Computed values

PET-OMat-S (machine-learned potential) predicts that GaNi₂V (I4/mmm, #139) (remark: doubtful: it relaxed to a cell whose proportions differ from the given one's by over 8%; without LO-TO splitting) has a top optical phonon of 218 cm⁻¹.
MACE-MPA-0 (machine-learned potential) predicts that HfBaSe₃ (Cmcm, #63) (remark: without LO-TO splitting) has a top optical phonon of 218 cm⁻¹.
PET-OMat-S (machine-learned potential) gives PtTiGe₂ (Pmc2₁, #26) (remark: without LO-TO splitting) a top optical phonon of 287 cm⁻¹.
PBEsol gives GaZn₅Ca₆ (Cmmm, #65) (remark: without LO-TO splitting) a top optical phonon of 192 cm⁻¹.
PBEsol predicts that Zn₃Sc₄Si (R3̄m, #166) (remark: without LO-TO splitting) has a top optical phonon of 308 cm⁻¹.
SevenNet-0 (machine-learned potential) gives double perovskite CoCa₂TeO₆ (remark: without LO-TO splitting) a top optical phonon of 649 cm⁻¹. When it is measured, the highest zone-centre phonon is 725 cm⁻¹ (powder, 295 K, unpolarised Raman scattering).
PBEsol gives Tl₂CuAgCl₆ (I4/mmm, #139) (remark: without LO-TO splitting) a top optical phonon of 303 cm⁻¹.
SevenNet-0 (machine-learned potential) predicts that Ga₂MoTi₃ (P4/mmm, #123) (remark: without LO-TO splitting) has a top optical phonon of 223 cm⁻¹.
PET-OMAD-S (machine-learned potential) gives Bi₆AuPd (R3̄, #148) (remark: without LO-TO splitting) a top optical phonon of 142 cm⁻¹.
PET-MAD-S 1.6 (machine-learned potential) predicts that AlZnPtRu (F4̄3m, #216) (remark: without LO-TO splitting) has a top optical phonon of 299 cm⁻¹.
MACE-MPA-0 (machine-learned potential) predicts that Mn₂ZrP₂ (I4/mmm, #139) (remark: doubtful: it relaxed to a cell whose proportions differ from the given one's by over 8%; without LO-TO splitting) has a top optical phonon of 347 cm⁻¹.
PBEsol predicts that CaTaNO2 (I4/mcm) (remark: without LO-TO splitting) has a top optical phonon of 922 cm⁻¹.
MACE-MPA-0 (machine-learned potential) gives Fe₆Ge₂P (P6̄2m, #189) (remark: without LO-TO splitting) a top optical phonon of 352 cm⁻¹.
SevenNet-0 (machine-learned potential) predicts that Li5CuO4 (C2/m) (remark: without LO-TO splitting) has a top optical phonon of 568 cm⁻¹.
PET-OMAD-S (machine-learned potential) gives Au₈Pd₂Y (C2/m, #12) (remark: without LO-TO splitting) a top optical phonon of 194 cm⁻¹.
PET-OMat-S (machine-learned potential) predicts that W₂Nb₂TaSi₁₀ (Fmmm, #69) (remark: without LO-TO splitting) has a top optical phonon of 393 cm⁻¹.
PET-MAD-S 1.6+D3(BJ) (machine-learned potential) gives WZnCd₂O₆ (P2₁/c, #14) (remark: without LO-TO splitting) a top optical phonon of 819 cm⁻¹.
PBEsol gives Ga₆Mn₅ (Immm, #71) (remark: without LO-TO splitting) a top optical phonon of 276 cm⁻¹.
PET-OMat-S (machine-learned potential) predicts that GaIrV (P6̄2m, #189) (remark: without LO-TO splitting) has a top optical phonon of 285 cm⁻¹.
PBEsol gives Zn₂RuLa₄ (C2/m, #12) (remark: without LO-TO splitting) a top optical phonon of 205 cm⁻¹.
PET-OMat-S (machine-learned potential) gives Ti4InC2P (P-6m2) (remark: without LO-TO splitting) a top optical phonon of 590 cm⁻¹.
PET-OMat-S (machine-learned potential) gives IrRuCaSi₂ (I4̄m2, #119) (remark: without LO-TO splitting) a top optical phonon of 392 cm⁻¹.
PBEsol gives MgTi2Pt2 (P4/mbm) (remark: without LO-TO splitting) a top optical phonon of 299 cm⁻¹.
LDA predicts that Bi₂Sb₂STe₅ (Cm, #8) (remark: without LO-TO splitting) has a top optical phonon of 169 cm⁻¹.